DFT results

compound & symmetry & system & method & remark & result & measured \\
\hline
In2GaNAs2 & P3m1 & - & r2SCAN & - & lowest optical phonon at the zone centre (negative if imaginary) 28.31 cm⁻¹ & - \\
magnesium mercury zinc oxide (Mg2HgZn2O5) & #160 & - & MACE-MPA-0 (machine-learned potential) & without LO-TO splitting & top optical phonon 586 cm-1 & - \\
MgCd3S2Te2 & #156 & - & PET-OMAD-S (machine-learned potential) & - & bulk modulus 48 GPa & - \\
spinel Sn3N4 & Fd-3m & - & vdW-DF-cx & - & bulk modulus 152 GPa & bulk modulus 158 GPa (powder, high-pressure X-ray diffraction in argon) \\
In4Ga2P3Sb3 & Cm & - & MACE-MPA-0+D3(BJ) (machine-learned potential) & - & lowest optical phonon at the zone centre (negative if imaginary) 35.97 cm⁻¹ & - \\
Cd6SSe2Te3 & Cm & -1.5% biaxial strain in the (001) plane & HSE06@PBE & - & calculated band gap 0.93 eV & - \\
Al4PAs3 & P-4m2 & - & r2SCAN & - & transverse speed of sound in a polycrystal 3.702 km/s; elastic Debye temperature 434.9 K & - \\
ε1-copper germanide & - & +1.2% shear strain between [001] and [100] & PBEsol & - & mean distance to the nearest neighbour 2.550 Å; shortest distance from Ge to its first shell of neighbours 2.551 Å; longest distance from Ge to its first shell of neighbours 2.646 Å & - \\
ordered Mo0.5W0.5S2 & #164 & - & PBE+D3(BJ) & - & volume 17.3 Å³/atom & - \\
Al2SeS & - & sheet, +2% biaxial strain in its plane & LDA & without LO-TO splitting & top optical phonon 469 cm-1 & - \\
ZnSnO2 & P4mm & - & PBE+D3(BJ) & without LO-TO splitting & top optical phonon 525 cm-1 & - \\
silicon (Si) & - & sheet & GFN1-xTB (tight binding) & - & mean in-plane Young's modulus of the sheet 57.05 N/m & - \\
Cu2In2Bi & P3m1 & - & PBEsol & - & density of states within about 0.2 eV of the Fermi level 0.360 states/eV per atom & - \\
PtNiGeSi & #4 & -1.5% uniaxial strain along [100] & LDA & - & density of states within about 0.2 eV of the Fermi level 0.402 states/eV per atom; energy relative to the unstrained cell 1.141 meV/atom; uniaxial stress, positive in tension -1.573 GPa & - \\
ordered Si0.125Ge0.875 & #8 & at 4 GPa & r2SCAN & - & longest distance from Ge to its first shell of neighbours 2.430 Å; change in volume -4.644 % & - \\
1T-titanium ditelluride & - & on the lattice of ZrTe2 & PBE+D3(BJ) & without LO-TO splitting & top optical phonon 246 cm-1 & - \\
A15 Ta3Sn & - & - & PBE & - & density of states within about 0.2 eV of the Fermi level 1.132 states/eV per atom & - \\
calcium magnesium oxide (CaMg3O8) & #148 & - & LDA & - & volume 9.8 Å³/atom & - \\
SiC & P63/mmc & - & HSE06 & - & calculated smallest direct gap 1.611 eV & SiC (cubic, F-43m): smallest direct gap 6.0 eV (300 K) \\
AsSbSeTe2 & - & sheet & HSE06 & - & ionization energy 5.23 eV & - \\
Zn4SiGe3N8 & #1 & +2.4% uniaxial strain along [010] & r2SCAN+D3(BJ) & - & calculated smallest direct gap 2.420 eV & - \\
zirconium tungsten oxide (ZrWO2) & #174 & - & PET-OMat-S (machine-learned potential) & - & lowest optical phonon at the zone centre (negative if imaginary) -117.0 cm⁻¹ & - \\
Mg2Sc2AlGaO8 & Pm & +0.8% uniaxial strain along [100] & LDA & - & energy relative to the unstrained cell 0.374 meV/atom; uniaxial stress, positive in tension 1.553 GPa & - \\
aluminum scandium oxide (AlScO3) & #221 & - & HSE06 & - & calculated band gap 2.82 eV & - \\
Rh-Cu-Al compound RhCu5Al2 & #166 & - & PBEsol & - & calculated band gap 0.00 eV & - \\
V-W compound VW4 & #69 & - & PBEsol & - & density of states within about 0.2 eV of the Fermi level 0.461 states/eV per atom & - \\
GST124 (GeSb2Te4) & #160 & - & LDA (VWN) & doubtful: it includes the strain energy of another functional's geometry & energy relative to the R-3m structure -89.97 meV/atom & - \\
wurtzite boron nitride & - & -3% biaxial strain in the (10-10) plane & r2SCAN & without LO-TO splitting & top optical phonon 1186 cm-1 & unstrained BN (hexagonal, AA' stacking, P63/mmc): highest zone-centre phonon 1367 cm⁻¹ (infrared spectroscopy) \\
wurtzite Si0.5Ge0.5 & #186 & - & PET-OMat-S (machine-learned potential) & - & shear modulus (Hill average) 51.93 GPa; Young's modulus (Hill average) 125.4 GPa; energy relative to the Imm2 structure 16.38 meV/atom & - \\
cubic perovskite SrFeO3 & Pm-3m & spins ferromagnetic & PBE & - & density of states within about 0.4 eV of the Fermi level 0.218 states/eV per atom; spin polarisation near the Fermi level -25.23 %; largest spin moment on one atom 2.709 μB & SrFeO3 (cubic perovskite, Pm-3m): ordered moment 2.7 μB (for Fe, spiral order, near-stoichiometric oxygen) \\
beryllium sulfide (BeS2) & #66 & +4.5% biaxial strain in the (001) plane, other dimensions held & PBEsol & without LO-TO splitting & top optical phonon 700 cm-1 & - \\
B-Ta2O5 & C2/c & +2.25% biaxial strain in the (010) plane & r2SCAN & - & volume 12.3 Å³/atom & unstrained Ta2O5 (Pmmm): volume 12.73 Å³/atom (diffraction) \\